DFT results

With LDA, we obtain for NiCuAl2 (space group P4/mmm) (remark: without LO-TO splitting) a highest zone-center phonon frequency of 367 cm-1. Calculations on YNiSb (space group F-43m) (at 3 GPa) with PBEsol (remark: without LO-TO splitting) yield a highest zone-center phonon frequency of 213 cm-1. With PET-OMat-S (machine-learned potential), we obtain for tetragonal Zr2Ag (space group No. 139) (remark: without LO-TO splitting) a highest zone-center phonon frequency of 193 cm-1. Calculations on orthorhombic HfTaSi (space group No. 46) with PBEsol (remark: without LO-TO splitting) yield a highest zone-center phonon frequency of 396 cm-1. With PBEsol, we obtain for hexagonal tungsten mononitride (space group No. 187) (remark: without LO-TO splitting) a highest zone-center phonon frequency of 484 cm-1. With LDA, we obtain for RbYTe2 (space group R-3m) (remark: without LO-TO splitting) a highest zone-center phonon frequency of 182 cm-1. Calculations on TiCu2Al (space group Fm-3m) (at 8 GPa) with PBEsol (remark: without LO-TO splitting) yield a highest zone-center phonon frequency of 320 cm-1. As measured, Sn (alpha-Sn, diamond structure, Fd-3m) has a highest zone-centre phonon of 197 cm⁻¹ (film, Raman spectroscopy). With PBE, we obtain for α-Sn (space group Fd-3m) (+1% biaxial strain in the (001) plane) (remark: without LO-TO splitting) a highest zone-center phonon frequency of 180 cm-1. Calculations on delta-AuSn (space group P63/mmc) with PBEsol (remark: without LO-TO splitting) yield a highest zone-center phonon frequency of 162 cm-1. With PBEsol, we obtain for HgZnSe2 (space group P3m1) (remark: without LO-TO splitting) a highest zone-center phonon frequency of 207 cm-1. Calculations on LaNi2B2C (space group I4/mmm) with PBEsol (remark: without LO-TO splitting) yield a highest zone-center phonon frequency of 1275 cm-1. Calculations on L12 Pt3Sc (space group Pm-3m) with PET-OMAD-S (machine-learned potential) (remark: without LO-TO splitting) yield a highest zone-center phonon frequency of 228 cm-1.